Simulation summary

CuNbCl6 (P3) | HSE06 | theoretical band-gap energy 1.82 eV
purple gold (AuAl2) | r2SCAN | theoretical band-gap energy 0.00 eV [experiment: band gap 0 eV (a metal, no gap)]
NaRaCoH6 (F-43m) | r2SCAN | theoretical band-gap energy 2.48 eV
CsCaP (P4/nmm) | HSE06 | theoretical band-gap energy 2.37 eV
BaZn2P2 (P-3m1) | r2SCAN | theoretical band-gap energy 0.86 eV
CaGa2 (P63/mmc) | r2SCAN | theoretical band-gap energy 0.00 eV
PbSnSeS (P4mm) | HSE06 with spin-orbit coupling | theoretical band-gap energy 0.00 eV
AlPO4 (Cmcm) | HSE06 | theoretical band-gap energy 7.28 eV [experiment: AlPO4 (phase not stated): optical gap 8.1 eV]
La3AlBr3 (Pm-3m) | r2SCAN+rVV10 | theoretical band-gap energy 0.00 eV
BaSr3Ti4O12 (P4/mmm) | r2SCAN | theoretical band-gap energy 2.22 eV [experiment: Ba0.25Sr0.75TiO3 (alloy, Pm-3m): band gap 3.4 eV (film, UV-vis spectrophotometry)]
Na2LiGaF6 (R3) | HSE06 | theoretical band-gap energy 8.81 eV
LiBC (P63/mmc) | DD-r2SCANH | theoretical band-gap energy 1.67 eV